DFT results

Formula & Symmetry & Case & Functional & Remark & Result & measured \\
\hline
Sr2CaMgCu4Sb4 & C2/m & -0.5% biaxial strain in the (001) plane & r2SCAN & - & N(E) within ~0.4 eV of E$_{F}$ 0.087 states/eV per atom; E$_{strained}$ − E$_{unstrained}$ 0.416 meV atom⁻¹; avg. in-plane stress (+ = tension) -0.559 GPa & - \\
triclinic C$_{5}$H$_{4}$N$_{2}$O$_{3}$S$_{2}$ & P$\bar{1}$, No. 2 & -3.6% biaxial strain in the (001) plane & rVV10 & - & average volume per atom 11 Å³ per atom & unstrained C5H4N2O3S2 (P-1): volume 11.38 Å³/atom (293 K, diffraction) \\
orthorhombic ordered Cd$_{0.6}$Hg$_{0.4}$Se$_{0.8}$Te$_{0.2}$ & Imm2, No. 44 & - & HSE06 & - & computed E$_{g}$ (direct) 0.620 eV; hole effective mass (harmonic mean over directions) 0.162 m_e & - \\
hexagonal TiN & P$\bar{6}$m2, No. 187 & - & r2SCAN & - & average volume per atom 10 Å³ per atom & TiN (Fm-3m): volume 9.51 Å³/atom (diffraction) \\
Ir2CoPt & P4mm & spins up-down-up-down & r2SCAN & doubtful & energy relative to the state initialized with parallel spins 123.7 meV per Co atom & - \\
Pb3CdS2Se2 & R3m & - & PBEsol & - & hole effective mass (harmonic mean over directions) 0.251 m_e & - \\
CrNi3Al2 & Cmmm & - & PBEsol+DMFT & - & largest long-lived d-shell local moment in the paramagnetic state 3.463 Bohr magnetons; largest unscreened (instantaneous) d-shell local moment 3.712 Bohr magnetons & - \\
monoclinic Au$_{2}$InSb & Pm, No. 6 & - & PBEsol & - & N(E) within ~0.4 eV of E$_{F}$ 0.392 states/eV per atom & - \\
cubic WCu$_{7}$ & Fm$\bar{3}$m, No. 225 & - & MACE-MPA-0 (machine-learned potential) & - & lowest optical-branch frequency at the BZ center (negative for an imaginary mode) 52.42 cm^-1 & - \\
Pb2NbO4 & I4/mmm & - & MACE-MPA-0 (machine-learned potential) & - & elastic stiffness constant C$_{11}$ 201.2 GPa; elastic stiffness constant C$_{12}$ 52.20 GPa; elastic stiffness constant C$_{13}$ 65.97 GPa; elastic stiffness constant C$_{33}$ 127.8 GPa; elastic stiffness constant C$_{44}$ -243.1 GPa & - \\
monoclinic SrAuO$_{2}$ & C2/m, No. 12 & -0.5% uniaxial strain along [010] & r2SCAN0 & - & computed E$_{g}$ (direct) 4.100 eV & - \\
orthorhombic CdCu$_{2}$O$_{3}$ & Pmmn, No. 59 & - & PBEsol+DMFT & - & computed bandgap energy 1.9 eV & - \\
tetragonal Hf$_{4}$CO & I4$_{1}$md, No. 109 & - & r2SCAN & - & formation energy -1.3 eV/atom & - \\
WC-type WN & - & - & SG4 & - & N(E) within ~0.2 eV of E$_{F}$ 0.509 states/eV per atom; average Fermi velocity 7.198 10⁵ m/s; E − E(Pnma) 112.4 meV atom⁻¹ & - \\
rhombohedral Ba$_{3}$ZnSe$_{4}$ & R$\bar{3}$c, No. 167 & - & SG4 & - & hole effective mass (harmonic mean over directions) 0.498 m_e & - \\
tetragonal MnPd$_{2}$Co & I4/mmm, No. 139 & - & PBEsol & - & polycrystalline longitudinal elastic wave velocity v$_{l}$ 5.372 km/s; polycrystalline shear wave velocity 2.878 km/s; Debye temperature from elastic wave velocities 403.5 K & - \\